Q: What does r2SCAN+SOC give for CuPt2Ti (110) (space group P4/mmm, No. 123) (9.1 Å film)?
A: The calculated Eg is 0.0 eV.

Q: What does HSE12s give for the (10-11) surface of Mo2Al (space group P-3m1) (6.6 Å film)?
A: The calculated Eg is 0.0 eV.

Task: estimate the HSEsol result for the (010) surface of GdF3 (space group Pnma) (10.4 Å film).
Answer: calculated Eg 9.0 eV
In experiments on GdF3 (Pnma), the band gap is 11.0 eV (film).

Task: estimate the HSE06 hybrid DFT result for Cd3Mg4Se8Te2Zn3 (space group Cm, No. 8).
Answer: calculated Eg 1.6 eV

Task: estimate the DFT (PBEsol) result for N4Nb2WZr (space group P3m1, No. 156).
Answer: calculated Eg 0.0 eV

Task: estimate the r2SCAN meta-GGA result for the (100) surface of ScRuNiSi2 (space group I-4m2) (5.8 Å film).
Answer: calculated Eg 0.0 eV

Task: estimate the SCAN result for Al2Ru (100) (space group Fddd, No. 70) (8.2 Å film).
Answer: calculated Eg 0.0 eV
Measurements on bulk Al2Ru (Fddd) find a band gap of 0.3 eV (polycrystal, 95% dense, Arrhenius fit of resistivity above 500 K).

Task: estimate the PBEsol+DMFT result for FeGeOS (space group P212121, No. 19).
Answer: calculated Eg 0.0 eV

Q: What does DFT-LDA give for a (110)-oriented film of MgScY2 (about 7 Å thick, with Al for the outermost Mg)?
A: The calculated Eg is 0.0 eV.

Task: estimate the HSE06 hybrid DFT result for Ir3Zn2 (10-11) (space group R-3m, No. 166) (4.7 Å film).
Answer: calculated Eg 0.0 eV

Task: estimate the HSE06 hybrid DFT result for S4Sc5Si (110) (space group I4/m, No. 87) (11.6 Å film).
Answer: calculated Eg 0.0 eV

Task: estimate the HSE06+D3 result for a 2D slab of Pt2S3Se (space group Cm, No. 8) (1 layer).
Answer: calculated Eg 2.4 eV

Task: estimate the HSE06@PBE result for BeHgMgS3 (11-20) (space group P3m1, No. 156) (3.9 Å film).
Answer: calculated Eg 3.5 eV

Task: estimate the HSE06 hybrid DFT result for Cd2Hg3S2Te3 (space group Cm, No. 8).
Answer: calculated Eg 0.0 eV

Q: What does HSE06 hybrid DFT give for IrPd5 (space group P-6m2)?
A: The calculated Eg is 0.0 eV.

Q: What does BEEF-vdW give for F12Hg2MnTc (space group C2/m, No. 12) (remark: doubtful: the cells may be in different spin or electronic states, so their differences needn't come from the stated change)?
A: The calculated Eg is 0.0 eV.